Computed values

Crystal; Symmetry; Case; observed; Functional; Remark; Result
monoclinic InMg6Ba2(100) surface; C2/m, no. 12; 5.3 Å thick film; -; optB88-vdW; doubtful: it includes the strain energy of another functional's geometry; γ_surf 0.53 J/m^2
CaF2-type cobalt disilicide; -; niobium substituting for silicon, 1 out of 16; -; r2SCAN; -; "cell parameter a 5.367 Å; mean dopant–neighbour distance over the 4 closest atoms 2.354 Å; volume change per atom 2.972 %"
orthorhombic GaRhY(010) surface; Pnma, no. 62; 6.4 Å thick film; -; HISS; -; computed E_gap 0.00 eV
B1 lead monotelluride; -; rhenium substituting for lead, 12.5% Re substitution; -; r2SCAN; doubtful: the moment doesn't fit the electron count, so bands are partly filled on this k-mesh; "net spin magnetisation per cell 0.857 μB; largest atomic spin magnetic moment 0.726 μB"
orthorhombic copper metagermanate; -; lead substituting for germanium, 1 out of 8; -; PBEsol+DMFT; not the ground state; "long-time d-shell moment in the paramagnet (maximum over sites) 0.885 μB; maximum instantaneous local moment of a d shell 0.952 μB"
trigonal Cr4Mo3V2; P-3m1, no. 164; -; -; SCAN+rVV10; doubtful: it includes the strain energy of another functional's geometry; heat of formation 0.06 eV per atom
monoclinic Al3NiRh2Zr2Hf; Cm, no. 8; neutral aluminum vacancy defect (site 1 of 2), vs. pure elements, 27 atoms/cell; -; HSE06; doubtful: it includes the strain energy of another functional's geometry; formation energy 3.00 eV
ZrRhAu; I4mm; -; -; PET-OMAD-S (machine-learned potential); -; "elastic tensor component C44 61.68 GPa; Voigt-Reuss-Hill Poisson ratio ν_VRH 0.399"
orthorhombic InZr2; Cmcm, no. 63; -; -; r2SCAN; -; volume per atom 22.4 Å^3/atom
Pd2SrSi2; -; (100) slab, about 8 Å thick, with zinc in place of the outermost palladium; -; vdW-DF-cx; -; mean density of states in a window of roughly ±0.2 eV centred on E_F 0.364 states/eV per atom
trigonal Ni2CoHf2Si4; P3m1, no. 156; neutral hafnium vacancy defect (next to 3 Co), vs. pure elements, 36 atoms/cell; -; PBEsol; -; formation energy 3.08 eV
rhombohedral GaCu2RuSc4; R-3m, no. 166; tin substituting for gallium, 1 out of 4; -; optB86b-vdW; -; mean density of states in a window of roughly ±0.4 eV centred on E_F 0.626 states/eV per atom
monoclinic AgBiW2O8 (silver bismuth tungstate); C2/m, no. 12; neutral tungsten vacancy defect (4-fold site), 24 atoms/cell; -; r2SCAN; doubtful: the cell isn't fully relaxed; "net spin magnetisation per cell 2 μB; largest atomic spin magnetic moment 0.431 μB"
W2Mo3S6Se4; Cm; sheet, 1 layer; -; optB88-vdW; -; EA 4.17 eV
monoclinic Mo5Nb2TaC8; Pm, no. 6; -; -; PBEsol; -; heat of formation -0.23 eV per atom
tetragonal GaAgGeSe4; I-4, no. 82; nickel substituting for gallium, 1 out of 5; -; MS0; -; computed E_gap (HOMO-LUMO) 0.435 eV
rhombohedral SnLiS2(11-20) surface; R-3m, no. 166; 9.4 Å thick film; -; r2SCAN; -; γ_surf 0.15 J/m^2
orthorhombic LaSO; Cmce, no. 64; chlorine substituting for sulfur, 8.33% Cl substitution; -; vdW-DF-cx; doubtful: the moment doesn't fit the electron count, so bands are partly filled on this k-mesh; "net spin magnetisation per cell 0.839 μB; largest atomic spin magnetic moment 0.375 μB"
monoclinic Al2Ag2SO3; C2, no. 5; -; -; PBEsol; -; "harmonic average of the effective mass of holes over crystal directions 1.827 m0; G_VRH 24.85 GPa; Hill Young's modulus E_H 68.42 GPa; highest Γ-point phonon frequency of the simulation cell 844.2 1/cm; Voigt-Reuss-Hill Poisson ratio ν_VRH 0.377; polycrystalline longitudinal sound velocity 4.968 km/s"
monoclinic ZnMg7Hg2Se2Te8; Cm, no. 8; -; -; PET-OMat-S (machine-learned potential); -; "polycrystalline shear wave velocity 1.708 km/s; Debye temperature Θ_D from the average sound velocity 177.9 K"
tetragonal Zr2AsN; P4/mmm, no. 123; -; -; r²SCAN+D3(BJ)-ATM; doubtful: the cell and its end members may not have kept one structure; ΔE_mix vs. Fm-3m ZrN and Fm-3m ZrAs 583.4 meV atom⁻¹
monoclinic PbRh16Ge11Si4; Cm, no. 8; -; -; HISS; -; mean density of states in a window of roughly ±0.4 eV centred on E_F 0.308 states/eV per atom
L12 Fe3Pt; Pm-3m; -; ordered moment = 2.7 μB (for Fe); r2SCAN; -; "mean density of states in a window of roughly ±0.4 eV centred on E_F 0.850 states/eV per atom; spin polarisation of the electronic states near the Fermi level -75.66 %; largest atomic spin magnetic moment 3.092 μB"
triclinic HgCuF5; P-1, no. 2; neutral mercury vacancy defect, 28 atoms/cell; -; HSE06; -; "computed max. energy gap near E_F 0.386 eV; computed E_gap (HOMO-LUMO) 0.000 eV; net spin magnetisation per cell 2 μB; largest atomic spin magnetic moment 1.138 μB"
monoclinic PtTiS3Se; Cm, no. 8; neutral sulfur vacancy defect (site 1 of 3), vs. pure elements, 36 atoms/cell; -; rVV10; -; formation energy 1.42 eV
orthorhombic W2Ta3C5(001) surface; Immm, no. 71; 15.5 Å thick film; -; HSE06; -; vacuum work function 4.52 eV
tetragonal Ni2PdFeMn2; P4mm, no. 99; -; -; HSE06; doubtful: it includes the strain energy of another functional's geometry; heat of formation -0.34 eV per atom
chalcopyrite cadmium germanium diphosphide; -; arsenic substituting for germanium, 1 out of 8; CdGeP2 (chalcopyrite, I-42d): band gap = 1.72 eV (300 K, direct, undoped); HSE06; -; "computed max. energy gap near E_F 1.019 eV; computed E_gap (HOMO-LUMO) 0.000 eV"
trigonal Co2Cu2In3Sb3(11-20) surface; P3m1, no. 156; 6.2 Å thick film; -; HSE06; doubtful: it includes the strain energy of another functional's geometry; γ_surf 0.73 J/m^2
tetragonal PtRb2Br2I4; I4/mmm, no. 139; neutral native rubidium interstitial, 36 atoms/cell; -; HSE06; -; "computed max. energy gap near E_F 1.101 eV; computed E_gap (HOMO-LUMO) 0.000 eV"
Sc2PbHfO6; R3; Mg substituting for Sc (site 2 of 2), 1 in 8; -; TM; -; "net spin magnetisation per cell 1 μB; largest atomic spin magnetic moment 0.211 μB"
hexagonal Al6Au3Sr2(10-10) surface; P-62m, no. 189; 20.6 Å thick film; -; r2SCAN; -; γ_surf 1.04 J/m^2